First-principles data

compound; symmetry; case; functional; result; observed
ordered BiSbSe0.5Te2.5; -; 2D sheet; GGA-PBEsol; ionization energy 5.18 eV; -
ordered Sc0.6In0.4N; R-3m, no. 166; aluminum substitutional on indium (Al(In)), on 1 of 6 sublattice sites; PBE0; "calculated widest gap near the Fermi level 3.038 eV; calculated gap between filled and empty levels 3.038 eV"; -
Pt2Mo-type VNi2; Immm, no. 71; (001) surface, d_slab = 11.3 Å; MEAM (force field); surface energy 2.44 J/m²; -
ordered BaZr0.5Ti0.5O3; Fm-3m, no. 225; -; GGA-PBE; calculated band gap 2.27 eV; BaZr0.5Ti0.5O3 (alloy, Pm-3m): band gap = 3.3 eV (diffuse reflectance)